Simulation summary

When tetragonal SNF (P-42_1c, #114) is calculated with vdW-DF3-opt1, the calculated Eg^dir is 3.330 eV.
When hexagonal PtO2 (P6_3mc, #186) ((0001) in-plane biaxial strain of -1%) is calculated with evGW@r2SCAN, the calculated Eg^dir is 3.797 eV.
We ran DFT-PBEsol on wurtzite ZnTe (P6_3mc, #186) ((11-20) in-plane biaxial strain of +2%) and found that its calculated Eg^dir is 0.997 eV. Measurements on ZnTe (P63mc) find a band gap of 2.3 eV (nanostructure, micro-photoluminescence of single nanowires at room temperature).
We ran PBEsol0 on tetragonal ordered Cs0.5Rb0.5CdAs (P4mm, #99) and found that its calculated Eg^dir is 1.397 eV.
We ran SCAN+rVV10 on trigonal ordered Mo0.5W0.5SeTe (P3m1, #156) and found that its calculated Eg^dir is 1.269 eV.
We ran hybrid DFT (HSE06) on rhombohedral Ca2BaSeO6 (R-3, #148) ((0001) in-plane biaxial strain of +2%) and found that its calculated Eg^dir is 4.762 eV, its elastic strain energy is 8.167 meV per atom and its half-trace of the in-plane stress tensor (compression negative) is 4.444 GPa.
We ran DFT (LDA) on MgZnO2 (P3m1) (-2% biaxial strain in the (0001) plane) and found that its calculated Eg^dir is 1.564 eV. In the lab, MgZnO2 (alloy, P63mc) shows a band gap of 4.5 eV (film).
We ran TPSSh on MgCd2Te3 (P3m1) and found that its calculated Eg^dir is 1.816 eV.
We ran CAM-B3LYP on trigonal SnHfS4 (P-3m1, #164) ((0001) in-plane biaxial strain of +1.5%) and found that its calculated Eg^dir is 5.479 eV.
When monoclinic PbCd2MgSSe3 (Pm, #6) is calculated with hybrid DFT (HSE06), the calculated Eg^dir is 2.242 eV.
When rhombohedral ZnYPO (R-3m, #166) is calculated with hybrid DFT (HSE06), the calculated Eg^dir is 2.080 eV.
We ran DFT (r2SCAN) on triclinic Mg6SO3Se2 (P1, #1) (P = 3 GPa) and found that its calculated Eg^dir is 3.499 eV.
We ran QSGW on α-GaAgO2 (R-3m, #166) and found that its calculated Eg^dir is 4.340 eV. In experiments on GaAgO2 (Pna21), the band gap is 2.19 eV (powder).
When monoclinic Sr2CN2BrI (Cm, #8) is calculated with DD-r2SCANH, the calculated Eg^dir is 6.730 eV.
We ran hybrid DFT (HSE06) on MgHgBeS3 (Imm2) (-3% biaxial strain in the (001) plane) and found that its calculated Eg^dir is 2.535 eV, its elastic strain energy is 9.746 meV per atom and its half-trace of the in-plane stress tensor (compression negative) is -2.623 GPa.
When Li2InYSe4 (P2/m) is calculated with DD-PBE0, the calculated Eg^dir is 1.660 eV.